Nb2VN3 (space group Immm), at 3 GPa
functional: r²SCAN
remark: doubtful
volume per atom: 10.2 Å³/atom

trigonal Ge1 Se3 Sn2 (space group P-3m1), +1.5% shear strain between [11-20] and [0001]
functional: RPBE
strain energy: 0.823 meV/atom
shear stress τ: 0.635 GPa

Ge5S2Se3 (space group Immm), at 0.5 GPa
functional: GGA-PBEsol
cell length a: 3.855 Å
cell length b: 5.461 Å
c lattice constant: 19.29 Å
density ρ: 5.434 g cm⁻³
⟨dNN⟩: 2.705 Å
shortest bond length from S to its first coordination sphere: 2.671 Å

rhombohedral Ge4 Ni1 Pt3 Ti4 (space group R3m), +1.5% biaxial strain in the (0001) plane
functional: GGA-PBEsol
harmonic mean of the directional hole effective masses: 0.709 m0
strain energy: 6.651 meV/atom
mean biaxial stress (tension positive): 4.329 GPa

NiAs-type TiTe
functional: DFT-LDA
average DOS within approximately ±0.2 eV of the Fermi level: 0.742 states/eV per atom

Cl3 Ga4 N3, two-dimensional crystal
functional: HSE06@PBE
calculated band gap: 3.69 eV

orthorhombic C1 N1 Nb2 (space group Imma)
functional: PET-OMat-S (machine-learned potential)
ΔE relative to the R-3m configuration: 16.57 meV/atom

tetragonal Cu1 Mn1 Sb1 (space group I-4m2), +2.25% biaxial strain in the (110) plane
functional: GGA-PBEsol
volume per atom: 18.1 Å³/atom

CuGeVO4 (space group Cmcm)
functional: r²SCAN
calculated E_CBM − E_VBM over the mesh k-points only (may exceed the true Eg, taken as 0 if below 0.1 eV): 0.48 eV

L12 Ni3Fe
functional: AM05
average DOS within approximately ±0.2 eV of the Fermi level: 0.763 states/eV per atom
mean carrier speed at the Fermi energy: 2.839 10⁵ m/s
spin polarization around the Fermi energy: -57.38 %
maximum site-projected spin moment: 2.804 Bohr magnetons
measured: ordered moment = 2.75 μB (for Fe, neutron diffraction)

hexagonal close-packed Ta
functional: optB88-vdW
volume per atom: 18.7 Å³/atom
measured: Ta (P-421m): volume = 18.34 Å³/atom (diffraction)

MoSi2-type Hf2Cu (space group I4/mmm), +1.2% uniaxial strain along [001]
functional: GGA-PBEsol
average lateral strain: -0.418 %

monoclinic Cd3 Hg1 S4 (space group Pm), at 4.5 GPa
functional: GGA-PBEsol
volume per atom: 23.5 Å³/atom

Ni2H (space group R-3m), +1% uniaxial strain along [0001]
functional: DFT-LDA
net spin moment: 0.12 Bohr magnetons per atom

TiSiC2 (space group P3m1)
functional: GGA-PBE
density ρ: 3.514 g cm⁻³
⟨dNN⟩: 1.949 Å
cell length a: 3.197 Å
c lattice constant: 16.01 Å
mean distance d_avg of the 4 nearest atoms from the Ti site: 2.015 Å

hcp Rh (space group P63/mmc)
functional: MACE-MPA-0 (machine-learned potential)
volume per atom: 14.1 Å³/atom
measured: Rh (Fm-3m): volume = 13.75 Å³/atom (diffraction)

Mg3HgO4 (space group Cmmm), -2.25% biaxial strain in the (100) plane, other dimensions held
functional: GGA-PBE
remark: doubtful
static relative permittivity: 19.1

trigonal C1 Fe6 Sn2 Ti3 (space group P-3m1)
functional: revPBE
average DOS within approximately ±0.4 eV of the Fermi level: 0.589 states/eV per atom

Ga2AlN3 (space group P3m1), +1.5% biaxial strain in the (0001) plane
functional: GGA-PBEsol
cell length a: 3.199 Å
c lattice constant: 7.671 Å
density ρ: 5.090 g cm⁻³
⟨dNN⟩: 1.929 Å
shortest bond length from Ga to its first coordination sphere: 1.948 Å
distance from Ga to its farthest first-shell neighbor: 1.962 Å

rhombohedral Ge5 N8 Si1 (space group R-3m), -1.5% biaxial strain in the (0001) plane
functional: GGA-PBE
electron effective mass: 0.40 m0

hexagonal Mg2 O3 Zn1 (space group P-6m2), -1% biaxial strain in the (0001) plane
functional: GGA-PBE
electron effective mass: 0.29 m0

AgCuIn2 (space group P4mm)
functional: rev-vdW-DF2
cell length a: 3.216 Å
c lattice constant: 7.720 Å
density ρ: 8.341 g cm⁻³
⟨dNN⟩: 2.807 Å

cubic La2 Mn1 Ni1 O6 (space group Fm-3m)
functional: revPBE
maximum site-projected spin moment: 2.832 Bohr magnetons
measured: La2 Mn1 Ni1 O6 (double perovskite): ordered moment = 3 μB (ceramic, for Mn, neutron diffraction)

Se3 Si1 Zn1, two-dimensional crystal
functional: DFT-LDA
remark: without LO-TO splitting
maximum zone-center phonon frequency (no LO-TO splitting): 436 cm⁻¹